Simulation summary

Calculations on CdI2-type GeI₂ with r²SCAN+D4 yield an average volume per atom of 36 Å3/atom. When GeI2 (P-6m2) is measured, the volume is 32.94 Å³/atom (diffraction).